According to HSE06 hybrid DFT, BaMnPtO6 (space group P312) has a largest local spin magnetic moment μ_spin of 2.668 μB.

At the mBEEF level, Mo substituting for Zn in LiNbO3-type ZnTiO3 (space group R3c) (1 in 8) (remark: doubtful: differences from other cells or methods may come from unequal k-meshes, smearings or other settings) shows a largest local spin magnetic moment μ_spin of 1.893 μB.

At the DFT (PBEsol) level, a (010)-oriented slab of Ba3Cu2O5 (about 8 Å thick (on the ordered crystal's own axes), with Sr for the outermost Ba) shows a largest local spin magnetic moment μ_spin of 0.269 μB.

At the PBEsol+SOC level, the (110) surface of TiRuFeGe (space group F-43m) (4.2 Å film) shows a largest local spin magnetic moment μ_spin of 1.626 μB and a maximum absolute site-resolved orbital moment m_orb of 0.098 μB.

At the HISS level, the (100) surface of Ba2CuGe2O7 (space group P-421m) (12.7 Å film) shows a largest local spin magnetic moment μ_spin of 0.815 μB.

At the DFT (PBEsol) level, a (110)-oriented slab of K2NiO2 (about 11 Å thick, with Co for the outermost Ni) (remark: doubtful: differences from other cells or methods may come from unequal k-meshes, smearings or other settings) shows a largest local spin magnetic moment μ_spin of 2.149 μB.

According to DFT (PBEsol), CaMo2O4 (space group Imma) has a largest local spin magnetic moment μ_spin of 1.151 μB.

According to r2SCAN meta-GGA, a neutral In vacancy (site 3 of 3) in In4GaAl3P8 (space group Cm) (32-atom cell) has a largest local spin magnetic moment μ_spin of 0.076 μB.

At the r²SCAN+rVV10 level, CaNi4O8 (space group R-3m) shows a largest local spin magnetic moment μ_spin of 1.690 μB.

At the r²SCAN+rVV10 level, the (11-20) surface of CsCrTe2 (space group R-3m) (4.1 Å film) shows a largest local spin magnetic moment μ_spin of 3.412 μB.

According to BEEF-vdW, Ba2LaRuO6 (space group R-3) (remark: not the ground state) has a largest local spin magnetic moment μ_spin of 2.007 μB. Experiment gives Ba2LaRuO6 (P-1) an ordered moment of 1.96 μB (powder, for Ru, neutron diffraction).

According to PBEsol+SOC, CoC14N2H18O5 (space group Pm) has a largest local spin magnetic moment μ_spin of 2.556 μB and a maximum absolute site-resolved orbital moment m_orb of 0.015 μB.

At the HSE03 level, a sheet of Mn2CoO6 (space group P-31m) (1 layer) shows a largest local spin magnetic moment μ_spin of 3.024 μB.

At the AM05 level, AgCuF3 (space group Pnma) shows a largest local spin magnetic moment μ_spin of 0.033 μB.

According to r2SCAN meta-GGA, a free-standing 2D crystal of CrAlSe3 (space group Cmc21) (1 layer) has a largest local spin magnetic moment μ_spin of 3.051 μB.

At the LDA+U level, the (010) surface of K2VCl3F (space group Immm) (9.8 Å film) (remark: not the ground state) shows a largest local spin magnetic moment μ_spin of 2.815 μB.

According to HSE06 hybrid DFT, Sn4Ge4AsO15 (space group Imm2) has a largest local spin magnetic moment μ_spin of 0.469 μB.

At the HISS level, the (11-20) surface of NiAgF2 (space group R-3m) (8.7 Å film) shows a largest local spin magnetic moment μ_spin of 1.806 μB.

At the DFT-LDA level, O substituting for F (site 2 of 6) in a sheet of ZnBi2F12 (8.33% O) (remark: doubtful: differences from other cells or methods may come from unequal k-meshes, smearings or other settings) shows a largest local spin magnetic moment μ_spin of 0.538 μB.

At the DFT-LDA level, a neutral Ni vacancy in TiFeNiAl (space group F-43m) (32-atom cell) (remark: doubtful: the cell, or its vacuum, may be too small for this result) shows a largest local spin magnetic moment μ_spin of 0.196 μB.

According to HISS, vanadium on the Hf site in NaBiHf2O6 (space group C2/m) (1 in 6) (remark: doubtful: differences from other cells or methods may come from unequal k-meshes, smearings or other settings) has a largest local spin magnetic moment μ_spin of 0.792 μB.

At the DFT (PBEsol) level, a neutral Hf vacancy in strontium hafnium oxide (SrHfO3) (space group R-3c) (30-atom cell) (remark: doubtful: the cell's symmetry or starting geometry may have kept it from a lower structure) shows a largest local spin magnetic moment μ_spin of 0.471 μB.

At the PBEsol+SOC level, Ag2ZnCoTeO6 (space group C2) shows a largest local spin magnetic moment μ_spin of 2.546 μB and a maximum absolute site-resolved orbital moment m_orb of 0.231 μB.

At the TM level, a neutral Li interstitial in LaOH (space group F-43m) (24-atom cell) shows a largest local spin magnetic moment μ_spin of 0.147 μB.

At the HSE06 hybrid DFT level, HoAu2 (space group I4/mmm) shows a largest local spin magnetic moment μ_spin of 4.038 μB. In experiments on it, the ordered moment is 6.4 μB (for Ho, neutron powder diffraction).

According to HSE06 hybrid DFT, the (100) surface of Rb2NiBr5 (space group I4mm) (7.4 Å film) has a largest local spin magnetic moment μ_spin of 1.133 μB.

At the HISS level, the (100) surface of SrCuNiF6 (space group C2) (8.1 Å film) shows a largest local spin magnetic moment μ_spin of 1.806 μB.

According to vdW-DF, CsRb2CrF6 (space group Fm-3m) has a largest local spin magnetic moment μ_spin of 2.728 μB.

According to DFT (PBEsol), Mo on the Hg site in cinnabar mercury(II) telluride (1 in 12) has a largest local spin magnetic moment μ_spin of 1.523 μB.

According to r2SCAN meta-GGA, rock salt neodymium monophosphide has a largest local spin magnetic moment μ_spin of 3.037 μB. In experiments on NdP (Fm-3m), the ordered moment is 1.8 μB (cubic, for Nd, 4.2 K).

At the HSE06 hybrid DFT level, Cr2InSe4 (space group I41/amd) shows a largest local spin magnetic moment μ_spin of 3.408 μB.

According to DFT-LDA, K2FeGeTe4 (space group I-42m) has a largest local spin magnetic moment μ_spin of 3.460 μB.